{"compound": "Ta3Co4Ge2Si2", "space_group": "Immm, #71", "method": "MACE-MPA-0 (machine-learned potential)", "volume per atom [Å^3/atom]": 13}
{"compound": "Sn4S6SeTe", "space_group": "R3m, #160", "system": "applied [11-20]–[0001] shear of +1.8%", "method": "HSE06", "mean nearest-neighbor separation [Å]": 2.604, "smallest first-neighbour distance of tin [Å]": 2.564, "largest Sn–ligand distance in the first coordination shell [Å]": 2.872}
{"compound": "Sr2RuAuZn6", "space_group": "C2/m, #12", "method": "HSE06", "remark": "doubtful", "volume per atom [Å^3/atom]": 23}
{"compound": "Ti8Fe6IrRh", "space_group": "I4/mmm, #139", "method": "OFR2", "remark": "doubtful: it includes the strain energy of another functional's geometry", "E_f [eV/atom]": -0.5}
{"compound": "Ba3SnO4", "space_group": "Pmm2, #25", "method": "r2SCAN", "B_0 [GPa]": 71}
{"compound": "Na2BeGeP2", "space_group": "P3m1, #156", "method": "HSE06", "theoretical energy gap [eV]": 1.9}
{"compound": "NbCrP", "space_group": "P-62m, #189", "method": "PBEsol+DMFT", "max. long-lived d moment (PM state) [Bohr magnetons]": 0.435, "max. d-shell μ_inst [Bohr magnetons]": 1.972, "mass enhancement m*/m": 1.375}
{"compound": "MnFe8Co3Pd4", "space_group": "P4mm, #99", "system": "at the lattice parameters of MnFe8Co3Ni4", "method": "PBEsol", "remark": "doubtful", "mean nearest-neighbor separation [Å]": 2.399, "average distance from the Pd site to its 12 nearest neighbors [Å]": 2.538}
{"compound": "Mg2Cd2S3Se", "space_group": "Cmm2, #35", "method": "PBEsol", "aggregate shear-wave velocity V_S [km s⁻¹]": 2.110, "Debye temperature (elastic) [K]": 243.8}
{"compound": "CuMnO2", "space_group": "P-1, #2", "system": "(001) biaxial strain, ε = -1%", "method": "r2SCAN", "largest Mn–ligand distance in the first coordination shell [Å]": 1.932, "out-of-plane strain normal to (001) [%]": 0.524}
{"compound": "CaLaFe4Pb4", "space_group": "P4/mmm, #123", "method": "PBEsol", "remark": "without LO-TO splitting", "top zone-centre optical mode [cm⁻¹]": 206}
{"compound": "Ru (elemental ruthenium)", "system": "(0001) biaxial strain, ε = -1.6%", "method": "EAM (force field)", "volume per atom [Å^3/atom]": 13, "experiment": "unstrained Ru (P63/mmc): volume = 13.57 Å³/atom (diffraction)"}
{"compound": "MoMnGaC", "space_group": "P-3m1, #164", "method": "PET-OMat-S (machine-learned potential)", "single-crystal elastic constant C44 [GPa]": 108.2, "Voigt-Reuss-Hill Poisson ratio ν_VRH": 0.293, "polycrystalline P-wave velocity [km s⁻¹]": 6.149, "aggregate shear-wave velocity V_S [km s⁻¹]": 3.325, "Debye temperature (elastic) [K]": 478.6}
{"compound": "CdRuNi2C", "space_group": "P4/mmm, #123", "system": "ε_[100] = +1.5%, uniaxial", "method": "HSE06", "density of electronic states g(E) within roughly 0.2 eV on either side of the Fermi level [states/eV per atom]": 0.114, "E(ε) − E(0) [meV atom⁻¹]": 2.040, "tension-positive uniaxial stress [GPa]": 3.597}
{"compound": "Cd2Sn2S3Te", "space_group": "Cm, #8", "system": "at the lattice parameters of Pb2Sn2S3Te", "method": "HSE06", "theoretical direct gap E_g,dir [eV]": 1.118, "median of the optical transition energies [eV]": 3.169}
{"compound": "Li4Cl2IBr", "space_group": "I-4, #82", "method": "PBEsol", "E_f [eV/atom]": -1.7}